Calculated properties

crystal  space group  case  functional  remark  result  experiment
ordered Si0.5Ge0.25Sn0.25  P3m1, No. 156  +2% biaxial strain in the (0001) plane, other dimensions held  SevenNet-0 (machine-learned potential)  without LO-TO splitting  highest phonon wavenumber at q = 0 (without LO–TO splitting) 329 cm⁻¹  -
3R-MoS2  R3m  at 2 GPa  PET-OMat-S+D3(BJ) (machine-learned potential)  -  cell volume per atom 17 Å^3/atom  MoS2 (R3m) at ambient pressure: volume 17.61 Å³/atom (diffraction)
TaSi5C6  P3m1, No. 156  -  r2SCAN+rVV10  -  cell volume per atom 11 Å^3/atom  -
Y2ZrO5  Pnma, No. 62  +1% uniaxial strain along [001]  MACE-MPA-0 (machine-learned potential)  -  cell volume per atom 15 Å^3/atom  -